According to B3LYP-D3(BJ), HF/trifluoroacetic acid at 280 °C and 3000 Pa (remark: the pressure is the additive's, beside 1,000 Pa of HF) has a helper-assisted transition-state energy on nitride of -0.45 eV and a transition state energy on oxide with the additive of 0.26 eV.
According to r2SCAN meta-GGA, LiMgPtSn [F4̄3m, No. 216] has a volume of 16.7 Å³ per atom. As measured, it has a volume of 16.36 Å³/atom (diffraction).
According to r2SCAN+rVV10, Yb₃Si₅ [P6̄2m, No. 189] has a heat of formation of -0.63 eV per atom. Experimentally, it has a formation enthalpy of -330 kJ/mol (298 K, Knudsen effusion mass spectrometry and weight loss).
At the DFT (PBE) level, the (1 1 0) face of PaOs [Pm3̄m, No. 221] shows a workfunction of 3.18 eV.
At the DFT (PBE) level, the (0 0 1) face of PtIn₃ [P4₂/mnm, No. 136] shows a surface energy of 0.26 J m⁻².
According to r2SCAN meta-GGA, the (211) surface of BaLu2NiO5 [P4/mbm] (no spin) (remark: may be polar) has a surface energy of 1.61 J m⁻².
At the RPBE level, the (011) surface of Sm3Cu4Ge4 [Immm] shows a RPBE activation energy for H₂ dissociation from the gas phase of 0.48 eV, a RPBE transition-state energy for H₂ dissociation of 0.48 eV and a dissociative chemisorption energy of H₂ with fragments on neighbouring sites at the RPBE level of 0.34 eV.
According to band alignment in G0W0 (on r2SCAN's bands), the (0 1 1) face of InSbO₄ [P2₁/c, No. 14] has an ionisation energy of the most stable surface (G₀W₀) of 9.26 eV and a depth of the G0W0 quasiparticle conduction band edge below the vacuum level of 6.04 eV.
According to r2SCAN+rVV10, NaBaSb [Pnma] has a volume of 34.5 Å³ per atom.
At the r2SCAN meta-GGA level, Th2Ge [I4/mcm] shows a heat of formation of -0.64 eV per atom.
According to VASP (PBEsol), GaAs doped with beryllium (10^20.3 atoms/cm³) and tellurium (10^18.2 atoms/cm³) and grown in 10^0 bar of hydrogen at 600 °C and anion share 0.55 has a log10 of the hole concentration in cm⁻³ of 20.30, a log10 of the solubility limit in cm⁻³ of 20.54 and a supersaturation in energy terms of -0.130 eV.
At the r2SCAN+rVV10 level, CdCrO₄ [Cmcm, No. 63] shows a volume of 14.0 Å³ per atom. In the lab, CdCrO4 (Cmcm) shows a volume of 14.29 Å³/atom (diffraction).